Simulation summary

Q: What does DFT (PBE) give for YCoGa₅ in P4/mmm?
A: The cell length a is 4.229 Å and the lattice constant c is 6.841 Å.
In experiments on it, a = 4.213, c = 6.793 Å (HoCoGa5-type tetragonal, single crystal, 296 K, single-crystal X-ray diffraction).

Q: What does mBJ give for a neutral Bi vacancy in ZrCoBi in F-43m (24-atom cell)?
A: The calculated largest energy gap near the Fermi level is 0.324 eV and the calculated occupied-unoccupied gap is 0.000 eV.